Compound; Space group; System; Functional; Remark; Result; observed
Mo5 W1; C2/m, monoclinic; -; DFT-r2SCAN; -; calculated electronic band gap 0.00 eV; -
O6 Pb2 Sn1 Zr1; P4/mmm, tetragonal; -; SevenNet-l3i5 (machine-learned potential); -; volume 14.5 Å3/atom; -
marcasite-type RuSb2; -; -; r²SCAN+rVV10; -; volume 21.3 Å3/atom; volume 21.05 Å³/atom (diffraction)
Cs2CuNbSe4; Fddd; -; DFT-PBEsol; -; volume 32.6 Å3/atom; volume 33.39 Å³/atom (293 K, diffraction)
Ni1 O1; R-3m, rhombohedral; +2% (0001) biaxial strain; DFT-PBEsol; -; strain perpendicular to the (0001) plane -2.570 %; -
Fe1 Ga2 S4; P-42m, tetragonal; -; DFT-PBE; not the ground state; "density of states within about 0.2 eV of the Fermi energy 0.223 states/eV per atom; spin polarization near the Fermi level -99.97 %; maximum spin magnetic moment on a single atom 3.167 Bohr magnetons"; -
Mo1 O12 Re2 Se1; P4mm, tetragonal; -; DFT-r2SCAN; doubtful: it includes the strain energy of another functional's geometry; E_form -1.39 eV per atom; -
C1 Hf1 N2 Zr2; I4mm, tetragonal; -; DFT-PBE; -; "cell parameter a 3.257 Å; cell length c 13.91 Å; mass density 9.027 g/cm³; average nearest-neighbor distance ⟨d_NN⟩ 2.286 Å"; -
Cd1 Cr1 Se2; R3m, rhombohedral; under uniaxial strain of +1% in the [11-20] direction; DFT-PBEsol; -; "density of states within about 0.2 eV of the Fermi energy 0.533 states/eV per atom; ⟨v_F⟩ 2.944 10⁵ m/s; spin polarization near the Fermi level 100 %; maximum spin magnetic moment on a single atom 3.581 Bohr magnetons; energy relative to the unstrained structure 0.217 meV/atom; uniaxial tensile stress (negative in compression) 0.264 GPa"; -
O7 Ta1 Y3; Cmmm, orthorhombic; -; SevenNet-l3i5 (machine-learned potential); -; E_form -3.35 eV per atom; -
S2 Se2 Sn1 Ta1; P-6m2, hexagonal; -; DFT (LDA); -; density of states within about 0.2 eV of the Fermi energy 0.436 states/eV per atom; -
CoAu2AgSn4; P2/m; -; DFT-PBE; -; E_form -0.09 eV per atom; -